{"compound": "Ni2C", "space_group": "No. 140", "method": "r2SCAN", "remark": "doubtful: two programs disagree under PBEsol", "calculated density [g cm⁻³]": 8.266}
{"compound": "Sc2MgCAs", "space_group": "No. 123", "method": "HSE06", "enthalpy of formation [eV/atom]": -0.75}
{"compound": "NbVAl", "space_group": "Imma", "method": "r2SCAN+rVV10", "electronic DOS in a window of about ±0.2 eV centered on the Fermi energy [states/eV per atom]": 0.834}
{"compound": "Hf2N2Te", "space_group": "No. 194", "method": "PBEsol", "average volume per atom [Å³ per atom]": 15.9}
{"compound": "AuAg3O2", "space_group": "No. 166", "method": "PBEsol", "enthalpy of formation [eV/atom]": -0.03}
{"compound": "InAuNi", "space_group": "No. 74", "system": "+3% uniaxial strain along [010]", "method": "r2SCAN", "longest Ni bond length in the first coordination shell [Å]": 2.755, "average Poisson strain [%]": -0.988}
{"compound": "HgPb2SeTe2", "space_group": "No. 44", "method": "HSE06", "electronic DOS in a window of about ±0.2 eV centered on the Fermi energy [states/eV per atom]": 0.200}
{"compound": "KRb2CsH4", "space_group": "No. 123", "system": "-4.5% biaxial strain in the (001) plane", "method": "HSE06", "lowest zone-centre optic mode frequency (negative when imaginary) [cm⁻¹]": 34.70}
{"compound": "InGeScTe3", "space_group": "C2", "method": "r2SCAN", "computed band-gap energy [eV]": 0.00}
{"compound": "Sn2Au4SrBa3", "space_group": "No. 5", "method": "LDA", "remark": "doubtful: it includes the strain energy of another functional's geometry", "enthalpy of formation [eV/atom]": -0.73}
{"compound": "AgPt3", "space_group": "No. 123", "method": "r2SCAN", "phonon-induced electrical resistivity parallel to the basal plane at 300 K [uOhm cm]": 14.79, "phonon-limited resistivity along the c axis at 300 K [uOhm cm]": 29.45, "λep": 0.626, "electronic mean free path at T = 300 K [nm]": 5.389}
{"compound": "orthorhombic ruthenium diboride", "method": "CHGNet 0.3.0 (machine-learned potential)", "average volume per atom [Å³ per atom]": 9.1, "measured": "volume = 8.97 Å³/atom (diffraction)"}
{"compound": "HgP2", "space_group": "Pna21", "method": "PET-OMat-S+D3(BJ) (machine-learned potential)", "lowest zone-centre optic mode frequency (negative when imaginary) [cm⁻¹]": 39.11, "isotropic average of the lattice thermal conductivity tensor at 300 K [W/mK]": 1.266, "average κL at 300 K (isotopically pure) [W/mK]": 1.269}
{"compound": "TaAg3Zn2", "space_group": "P4/mmm", "method": "r2SCAN", "out-of-plane (c-axis) ρλ product [10⁻¹⁶ Ω m²]": 15.81}
{"compound": "H4PbNCl3", "space_group": "No. 146", "system": "at 4 GPa", "method": "HSE06", "computed band-gap energy [eV]": 3.07}
{"compound": "GaAu2Y2", "space_group": "No. 65", "method": "HSEsol", "electronic DOS in a window of about ±0.2 eV centered on the Fermi energy [states/eV per atom]": 0.441}